{"compound": "cesium hexafluorobromate(V) (CsBrF6)", "space_group": "R-3m, rhombohedral", "system": "ε_biax = +0.75% in the (11-20) plane", "method": "PET-OMat-S+D3(BJ) (machine-learned potential)", "remark": "without LO-TO splitting", "highest optical phonon frequency at Γ [cm-1]": 537, "experimental value": "unstrained CsBrF6 (R-3): highest zone-centre phonon = 562 cm⁻¹ (powder, Raman)"}